Within HSE06@PBE, InAl3Sb4 [Amm2] (-1% uniaxial strain along [001]) is found to have a computed smallest direct gap of 1.391 eV.
Al2InN3 [P-3m1] was studied in GW (G₀W₀@PBE), where its computed smallest direct gap equals 3.727 eV.
O9Pb3Ti2Zr [P4mm] was studied in LDA, where its computed smallest direct gap equals 2.760 eV.
Within B3LYP, willemite-II N4Si3 is found to have a computed smallest direct gap of 6.312 eV. Measurements on N4Si3 (cubic spinel, Fd-3m) find a band gap of 4.8 eV (powder, soft X-ray absorption and emission spectroscopy).
Within GW (G₀W₀@PBE), Cl6Cs2Te [Fm-3m] is found to have a computed smallest direct gap of 4.193 eV.
BaOSeZn [Pm] was studied in HSE03, where its computed smallest direct gap equals 1.739 eV.
matlockite (ClFPb) (+3% biaxial (001) strain at constant perpendicular cell length) was studied in HSE06@PBE, where its computed smallest direct gap equals 4.414 eV. Measurements on unstrained ClFPb (P4/nmm) find an optical gap of 4.59 eV (single crystal, transmission edge).
Within HSE06, Ge2NbO6Sc [Amm2] (biaxial ε_∥ = -3%, (001) plane) is found to have a computed smallest direct gap of 4.068 eV.
Within GW (G₀W₀@PBE), GeHfO4 [P-4m2] is found to have a computed smallest direct gap of 2.155 eV.
Within PBE, cubic BaO3Ti [Pm-3m] (initial space group: Pm-3m) is found to have a computed smallest direct gap of 1.823 eV. As measured, it has a band gap of 3.41 eV (thermal gap from high-temperature equilibrium conductivity (above 600 C), conductivity minimum vs PO2).
Within r²SCAN, InGa2AlS4 [P3m1] is found to have a computed smallest direct gap of 2.003 eV.
ordered CdS0.75Te0.25 [Cm] was studied in PBE0@PBE, where its computed smallest direct gap equals 1.944 eV.
B2MgS6Sr2 [C2/m] was studied in r²SCAN, where its computed smallest direct gap equals 2.113 eV.
MgPb6Se7 [R-3m] was studied in BLYP, where its computed smallest direct gap equals 0.546 eV.
wurtzite SZn (biaxial ε_∥ = +1%, (0001) plane) was studied in PBE, where its computed smallest direct gap equals 2.050 eV. In the lab, unstrained SZn (2H, P63mc) shows a band gap of 3.91 eV (2 K, gap at Gamma).
Ge3N8PbSi2 [Pm] (-2.4% [010] uniaxial strain) was studied in PBE0@PBE, where its computed smallest direct gap equals 3.042 eV.